DFT results

CdPb$_5$S$_2$Se$_4$ in P1, No. 1, in the unit cell of CdHg$_5$S$_2$Se$_4$ / HISS+SOC / calculated electronic band gap 0.56 eV
SrHfO$_3$ in Cmcm, No. 63 / DD-r2SCANH / calculated electronic band gap 5.73 eV [expt.: SrHfO3 (cubic perovskite, Pm-3m): band gap 6.1 eV]
Hf$_2$ZrTaSi$_2$ in Fmm2, No. 42 / r2SCAN+SOC / calculated electronic band gap 0.00 eV
ordered Sn$_{0.5}$Ge$_{2.5}$C in R3m, No. 160, biaxially strained by -1.5% in the (0001) plane / HSE06 / calculated electronic band gap 0.00 eV
Os$_2$S$_5$ in C2/m, No. 12 / HSE06 / calculated electronic band gap 0.00 eV
Pb3P4 in P-43m / HSE06 / calculated electronic band gap 0.46 eV
GeBi$_2$Te$_4$ in R$\bar{3}$m, No. 166, uniaxial strain ε = -1% along [0001] / HSE06 / calculated electronic band gap 0.96 eV [expt.: unstrained GeBi2Te4 (trigonal, R-3m): band gap 0.19 eV]
ordered Ga$_{0.25}$Al$_{0.75}$N in R3m, No. 160 / MS2 / calculated electronic band gap 3.22 eV [expt.: Ga0.25Al0.75N (alloy, wurtzite, P63mc): band gap 5.25 eV (film, 300 K, deep-UV photoluminescence)]
L11 PdPt / HSE06 / calculated electronic band gap 0.00 eV
Sb$_3$GaP$_4$ in Pm, No. 6 / HSEsol+SOC / calculated electronic band gap 0.00 eV
Rb$_2$Cu$_2$OSe in Amm2, No. 38 / PBEsol / calculated electronic band gap 1.10 eV
Zr$_3$SiS in Cmcm, No. 63 / HSE12 / calculated electronic band gap 0.00 eV
BaIrRhO6 in P312, +1% uniaxial strain along [0001] / PBEsol+DMFT / calculated electronic band gap 0.00 eV
NbRu$_2$Mn in Fm$\bar{3}$m, No. 225 / HSE06 / calculated electronic band gap 0.00 eV
HfSiC$_2$ in Pmc2$_1$, No. 26, biaxially strained by -2.4% in the (001) plane / HSE06 / calculated electronic band gap 0.96 eV
ZnTiO$_3$ in Cmc2$_1$, No. 36, +3% axial strain along [010] at fixed cross-section / DD-RSH-CAM / calculated electronic band gap 5.25 eV [expt.: unstrained ZnTiO3 (R-3): band gap 3.1 eV]
YAu in Cmcm, No. 63, in the unit cell of YPd / r²SCAN / calculated electronic band gap 0.00 eV
Al4GaInP2As4 in Cm, +3% equibiaxial strain in (100) / LC-ωPBE / calculated electronic band gap 6.24 eV
alpha-AlAsO$_4$, biaxially strained by +0.75% in the (0001) plane / HSE06 / calculated electronic band gap 6.28 eV
NbSi$_5$C$_6$ in P3m1, No. 156 / PBEsol / calculated electronic band gap 0.00 eV
ordered In$_{0.5}$Al$_{0.25}$Ga$_{0.25}$Te in I$\bar{4}$2m, No. 121 / HSE06 / calculated electronic band gap 0.00 eV
MgBe$_2$SeS$_2$ in Cc, No. 9, uniaxial strain ε = +1.2% along [001] / PBE0-1/3+SOC / calculated electronic band gap 5.03 eV
Br2I4Li2Th in C2/m / r²SCAN / calculated electronic band gap 3.50 eV
ordered LiGaSe$_{1.5}$Te$_{0.5}$ in C2, No. 5, biaxially strained by +2% in the (010) plane / HSE06 / calculated electronic band gap 2.88 eV
ordered HfSn$_{0.5}$Si$_{0.5}$O$_4$ in Cmm2, No. 35 / revPBE0 / calculated electronic band gap 5.51 eV
LuInSe2 in R3m / HISS / calculated electronic band gap 1.22 eV
LaPt2Ge2 in I4/mmm / GAM / calculated electronic band gap 0.00 eV [expt.: LaPt2Ge2 (P21/c): band gap 0 eV (a metal, no gap)]
Ba$_2$Hg$_3$Ga in Pmm2, No. 25 / HSE06 / calculated electronic band gap 0.00 eV
ordered CaTe$_{0.2}$Se$_{0.8}$ in Immm, No. 71, at a pressure of 0.5 GPa / r²SCAN / calculated electronic band gap 2.15 eV
MgGeN$_2$ in I$\bar{4}$2d, No. 122 / PBEsol+SOC / calculated electronic band gap 2.67 eV [expt.: MgGeN2 (Pna21): band gap 4.28 eV (film, optical transmittance)]
ordered Ga$_{0.5}$Al$_{0.5}$P$_{0.75}$Sb$_{0.25}$ in R3m, No. 160 / r2SCAN+rVV10 / calculated electronic band gap 0.39 eV
RuNiCuGa in F$\bar{4}$3m, No. 216 / r²SCAN / calculated electronic band gap 0.00 eV